RbYSn2O6 in No. 14 by r2SCAN+rVV10 → magnetic moment 0.00 μB per atom
Zn4Se3Cl2 in No. 31 by r2SCAN+rVV10 → crystallographic density D_x 4.52 g/cm^3, energy relative to the most stable decomposition products 75 meV/atom, cohesive energy of the solid 2.89 eV per atom
LiCu3Ti2O6 in No. 12 by DFT-r2SCAN → energy gain on self-trapping of an excess electron 0.11 eV, electron polaron level depth (E_CBM − ε_pol) 0.57 eV
NbRuSi2 in Pnnm by DFT-r2SCAN → crystallographic density D_x 7.26 g/cm^3, energy relative to the most stable decomposition products 23 meV/atom, cohesive energy of the solid 6.17 eV per atom, density of states at the Fermi level 0.35 per eV per atom
YSnGe in Cmcm, (041) surface by DFT-r2SCAN → work function Φ 4.30 eV
Mg2RhCu3(0001) slab in No. 166 by RPBE (remark: on the Mg side of (0001), next to Rh) → dissociative adsorption barrier of gas-phase CH4 (RPBE) 0.95 eV, RPBE energy of the CH4 dissociation transition state relative to the gas-phase molecule and clean surface 0.95 eV
ordered Hf1.5Zr1.5W2N3S4Br2F in No. 146 by DFT-r2SCAN → crystallographic density D_x 6.43 g/cm^3, cohesive energy of the solid 5.93 eV per atom
Cs3CaSn2Br9(111) slab in No. 62 by r2SCAN+rVV10 → surface energy 0.26 J m⁻²
BaSi2-type barium digermanide by DFT-r2SCAN → magnetic moment 0.00 μB per atom
WNiPt in No. 44, neutral Ni vacancy, under nickel-rich conditions by DFT-r2SCAN → energy of formation 1.81 eV
CuAg5 in C2/m by DFT-r2SCAN → heat of formation 0.06 eV per atom
LaBi4Ni2O4 in No. 139 by r2SCAN+rVV10 → calculated E_g 0.00 eV
Re2B3 in No. 187 by DFT-r2SCAN → crystallographic density D_x 13.90 g/cm^3, energy relative to the most stable decomposition products 18 meV/atom, cohesive energy of the solid 7.14 eV per atom, density of states at the Fermi level 0.25 per eV per atom
tetraphosphorus hexaoxide (P4O6) in No. 11, F dopant on an O site by derived from HSE06, and from the study of a defect (r2SCAN+rVV10, against HSE06's band edges) → ionized donor formation energy with the Fermi level at the conduction band minimum 3.26 eV
ZrSnO3 in No. 14, N dopant on an O site by the study of a defect (r2SCAN+rVV10, against HSE06's band edges) → defect formation energy at mid-gap under the most favorable growth conditions 1.28 eV
Ag5BiF8 in I-4m2 by DFT-r2SCAN → shear modulus μ 9 GPa, elastic modulus (E) 26 GPa
(NH4)3CsSn4F12 in P1 by DFT-HSE06 → calculated E_g 4.33 eV
Mg3B4 in P63/mmc by DFT-r2SCAN → crystallographic density D_x 2.44 g/cm^3, energy relative to the most stable decomposition products 5 meV/atom, cohesive energy of the solid 4.42 eV per atom, density of states at the Fermi level 0.23 per eV per atom
Hg2InNbO6 in No. 148 by DFT-r2SCAN → crystallographic density D_x 9.13 g/cm^3, energy relative to the most stable decomposition products 72 meV/atom, cohesive energy of the solid 4.28 eV per atom
TiNbGaGe3 in C2, (13-1) surface by DFT-r2SCAN → surface energy 1.58 J m⁻²
3C-silicon carbide by DFT-r2SCAN → B_0 227 GPa; vs experiment: bulk modulus 225 GPa (zinc blende (3C, beta), quoted earlier experiment)
VAl4 in C2/m by DFT-r2SCAN → B_0 120 GPa
Cu6PtO8 in P-1, (010) surface by DFT-r2SCAN → surface energy 1.04 J m⁻²
HfSnS3 in Pnma by DFT-r2SCAN → mean atomic volume 24.7 Å^3/atom; vs experiment: volume 23.42 Å³/atom (diffraction)